Calculated properties

* 1T-PdSe$_{2}$: a Pourbaix diagram (r²SCAN, with tabulated energies of ions and oxides) atomic fraction lost to dissolution or gas evolution at pH 1 and 0.8 V (excluding O and H) 67 %, volume of O-bearing solid corrosion products normalized to the volume of material consumed (pH 1, 0.8 V) 0.4, energy above the Pourbaix hull at pH = 1 and E = 0.8 V 0.18 eV atom⁻¹